First-principles data

| Compound | Symmetry | Case | Functional | Remark | Result | expt. |
|---|---|---|---|---|---|---|
| TiV₅W₂ | I4/mmm, #139 | - | DFT-PBEsol | - | bulk elastic modulus 215 GPa | - |
| ordered CaCuSb₀.₂₅As₀.₇₅ | I4mm, #107 | - | DFT-HSE06 | doubtful | theoretical E_gap 0.3 eV | - |
| Na₂PbGeSe₄ | Cm, #8 | (010) in-plane biaxial strain of +2.25% | DFT-HSE06 | - | theoretical E_gap 2.0 eV | - |
| VS2 | R-3m | +1.6% biaxial strain in the (0001) plane, other dimensions held | r2SCAN+D3(BJ) | - | DOS near E_F (about ±0.2 eV) 0.339 states/eV per atom; average band velocity magnitude at E_F 2.036 10⁵ m/s; spin polarization near the Fermi level 36.94 %; highest spin magnetic moment among all atomic sites 1.030 Bohr magnetons; E_strained − E_unstrained 0.391 meV atom⁻¹; avg. in-plane stress (+ = tension) -0.442 GPa | - |
| Sn₃Si₄C₃ | R3m, #160 | (0001) in-plane biaxial strain of +3% | DFT-r2SCAN | - | lattice parameter along the a axis 3.763 Å; unit-cell parameter c 45.99 Å; crystallographic density D_x 4.456 g/cm3; average nearest-neighbor distance 2.084 Å; shortest Sn–neighbor distance in the first coordination shell 2.288 Å; maximum first-shell bond length around tin 2.818 Å | - |
| Hf₂WN₃ | Immm, #71 | - | DFT-HSE06 | - | softest optical mode frequency at q = 0 (negative if unstable) -114.9 cm^-1 | - |
| SnPtS4 | P3m1 | 1 + 1 superlattice | DFT (LDA) | - | hole eff. mass (directional harmonic avg.) 1.187 mₑ | - |
| KCaBr₃ | R3̄, #148 | - | PET-OMat-S (machine-learned potential) | - | mean atomic volume 38 Å^3/atom | - |
| BSe | R3̄m, #166 | (0001) in-plane biaxial strain of +1.6% | r2SCAN+D3(BJ) | - | softest optical mode frequency at q = 0 (negative if unstable) 131.5 cm^-1; orientation-averaged phonon thermal conductivity at 300 K 64.25 W/(m·K); phonon thermal conductivity perpendicular to the c-axis at 300 K 94.76 W/(m·K); isotopically pure lattice thermal conductivity κ_pure at 300 K, averaged over x, y and z 127.7 W/(m·K) | - |
| MgGa | Cmcm, #63 | - | MS0 | - | mean atomic volume 19 Å^3/atom | MgGa (I41/a): volume = 19.16 Å³/atom (diffraction) |
| SnTaNbO₆ | Cm, #8 | (001) in-plane biaxial strain of +1% | DFT-PBEsol | - | softest optical mode frequency at q = 0 (negative if unstable) -75.14 cm^-1 | - |
| W2MnSe4Te2 | P3m1 | - | HSE12 | not the ground state | highest spin magnetic moment among all atomic sites 4.020 Bohr magnetons | - |
| ordered PbS₀.₂₅Se₀.₅Te₀.₂₅ | R3m, #160 | - | GFN1-xTB (tight binding) | - | softest optical mode frequency at q = 0 (negative if unstable) 35.49 cm^-1 | - |
| Co₃ZnAl₂ | P4/mmm, #123 | - | PET-OMat-S (machine-learned potential) | - | mean atomic volume 12 Å^3/atom | - |
| TiWCu | P4/nmm, #129 | - | DFT-r2SCAN | - | ΔE_f -0.1 eV/atom | - |
| KLaTi₂O₆ | Imm2, #44 | - | BEEF-vdW | - | mean atomic volume 12 Å^3/atom | - |
| BeCdGeO₄ | I4̄, #82 | - | MACE-MPA-0+D3(BJ) (machine-learned potential) | - | ΔE_f -2.0 eV/atom | - |
| InCu | P6₃/mmc, #194 | - | SOGGA | without LO-TO splitting | highest optical phonon frequency at Γ 257 cm^-1 | - |
| AgF₃ | P6₃22, #182 | - | HISS | - | mean atomic volume 14 Å^3/atom | - |
| Ba₄Ag | Pm3̄m, #221 | - | SG4 | - | ΔE_f 0.0 eV/atom | - |
| GaAl2PBi2 | P3m1 | - | PET-OMAD-S (machine-learned potential) | - | softest optical mode frequency at q = 0 (negative if unstable) 30.33 cm^-1 | - |
| ordered CuS₀.₅Te₀.₅ | P4̄m2, #115 | (100) in-plane biaxial strain of +0.8% | DFT-PBEsol | - | mean atomic volume 20 Å^3/atom | - |
| CsAuMgTe₂ | Cmme, #67 | (010) in-plane biaxial strain of +1.5% | DFT-r2SCAN | without LO-TO splitting | highest optical phonon frequency at Γ 280 cm^-1 | - |
| ordered Ac₂Se₁.₅S₀.₅Te | Cm, #8 | under uniaxial strain of +1% in the [010] direction | DFT-PBEsol | - | maximum first-shell bond length around sulfur 3.004 Å; mean lateral strain ε_lat -0.401 % | - |